Benchmark for C2H16B9N (P21)

Volume
- calculated, rVV10: 8.511 Å³/atom
- calculated, PET-OMat-S+D3(BJ) (machine-learned potential): 8.659 Å³/atom
- calculated, r2SCAN+rVV10: 8.53 Å³/atom
- experiment: 8.97 Å³/atom (293 K, diffraction)